Calculated properties

1. γ-GeMg2O4: HSE06 with spin-orbit coupling where it matters, at 300 K HSE06 hole DOS mass 5.45 m_e
2. CaPt4Si2 in P42/mnm: DFT (r2SCAN) phonon-limited resistivity at 300 K along the most conductive direction (r2SCAN) 17.96 μΩ cm
3. As4Ni4Zr3 in Pm: DFT (PBEsol) formation energy from the elements -0.85 eV/atom
4. beta′-MoO3 (0 0 1) surface in P21/c: DFT (r2SCAN) E_vac − E_VBM 8.03 eV; vs experiment: MoO3 (Pnma): ionisation energy = 9.5 eV
5. Er7FeI12 in R-3: DFT (r2SCAN) bulk modulus B 18 GPa
6. black P: DFT (r2SCAN) atomic volume 20.7 Å^3/atom; vs experiment: volume = 19.03 Å³/atom (293 K, diffraction)
7. NaTl3Te2 in C2/m: strained cells' levels (r2SCAN, without spin-orbit coupling) hole deformation potential 2.3 eV
8. CaMg4Ir in Pmma: DFT (r2SCAN) formation energy from the elements -0.27 eV/atom
9. Cu2MgSiSe4 in Pmn21: r2SCAN+rVV10 r2SCAN Boltzmann-transport lattice thermal conductivity κl along the best-conducting direction at 300 K 3.75 W/(m·K)
10. Cu2HgO4 in C2/m, (20-1) surface: DFT (r2SCAN) surface energy per unit area 0.25 J/m²
11. Y4Bi3Te in R-3m: DFT (r2SCAN) ratio of the second-largest to the largest principal plasma energy 1, total solar absorptance of a smooth, flat surface 61 %, T_vis (daylight, 10 nm thick film) 34 %, plasmonic quality factor −ε1/ε2 at 633 nm 0.00, spectral reflectance at 633 nm 39 %, variation of reflectance R with polarisation at 633 nm 2 points
12. Cu3HfTe4 in P-43m: r2SCAN+rVV10, from the optical spectrum ωp,intra 2.55 eV
13. Fe5Ni3 in P4/mmm: DFT (r2SCAN) formation energy from the elements -0.06 eV/atom
14. Ga4GeSb2Te in I-42m, temperature: 600, carriers: electrons, doping: 19: DFT (r2SCAN) electron POP scattering rate at 600 K (undoped crystal) 13.0 per ps, electron DP constant 5.4 eV, high-frequency dielectric constant used as input to AMSET 14.5
15. BCuSSe in Cc: DFT (r2SCAN) shear modulus 61 GPa, Young's modulus 154 GPa
16. OSb3Sr3Ta in Pnma: Boltzmann equation in r2SCAN+rVV10 relative coherence contribution to the lattice thermal conductivity at 300 K (BTE, r2SCAN) 5.07 %, r2SCAN BTE mode-averaged phonon linewidth normalized by frequency at 300 K 1.55 %
17. NdOSbZn in P4/nmm: HSE06 with spin-orbit coupling where it matters, at 300 K (remark: without spin-orbit coupling) n-type DOS effective mass md* at the HSE06 level 0.29 m_e
18. Ag5Cl5Hg4P8 in C2/m: r2SCAN+rVV10 shear modulus 21 GPa, Young's modulus 56 GPa
19. 4H-SZn: PBEsol, with HSE06's band energies acoustic-mode share of the resistance to electron transport, to the nearest 5 percent 0.00 %, electron momentum relaxation time 57 fs, μe (best axis, full e–ph matrix elements) 490 cm² V⁻¹ s⁻¹, absolute value of the Seebeck coefficient S at n = 10¹⁸ cm⁻³ (n-type, same model) 240 μV K⁻¹, n-type density-of-states effective mass from HSE06 bands 0.20 m_e, electron mobility perpendicular to the c axis in a tetragonal, trigonal or hexagonal crystal 460 cm² V⁻¹ s⁻¹
20. MgNbPd6 in Fm-3m: DFT (r2SCAN) formation energy from the elements -0.49 eV/atom
21. α-Zr (20-21) surface in P63/mmc: DFT (r2SCAN) vacuum work function 3.70 eV; vs experiment: Zr (α, P63/mmc): work function = 4.05 eV
22. C5Rh3Sr4 in C2/m: DFT (PBEsol) shear modulus 28 GPa, Young's modulus 75 GPa
23. Cd3Te2Se in Cc: DFT (r2SCAN) magnetic moment 0.00 μ_B/atom
24. Ti6IrAu in Pm-3, (111) surface: DFT (r2SCAN) vacuum work function 3.49 eV
25. Au3Ca4Sb in Im-3m: r2SCAN+rVV10 atomic volume 24.3 Å^3/atom
26. half-Heusler PtSbY: r2SCANh magnetic moment 0.00 μ_B/atom
27. β-Al2TiO5 in Cmcm: DD-RSH-CAM computed electronic band gap 6.60 eV
28. Cu3Fe4NdO12 in Im-3: r2SCAN+U+rVV10 four-phonon scattering fraction for heat-carrying modes at 300 K from the Boltzmann transport equation with r2SCAN+U 3.3 %
29. Ga3Sb3Sc10 in P-62m, gap: HSE06, wavelength: 365, period: 100, width: 30, height: 150: Meep, on PBEsol ER of the wire-grid polarizer (WGP) at 365 nm 23.7 dB, transmission of the wire grid at 365 nm 66 %
30. Ag2GaInS4 in I-4: hybrid DFT (HSE06) double refraction at 248 nm calculated from HSE06 hybrid-functional bands 0.055, n(248 nm, HSE06) 2.62
31. GaV3O9 in C2/c: r2SCAN+U density ρ 3.12 g cm⁻³, energy relative to the most stable decomposition products 5 meV/atom
32. ScTe4Y2 in C2/m: DFT (r2SCAN) formation energy from the elements -1.59 eV/atom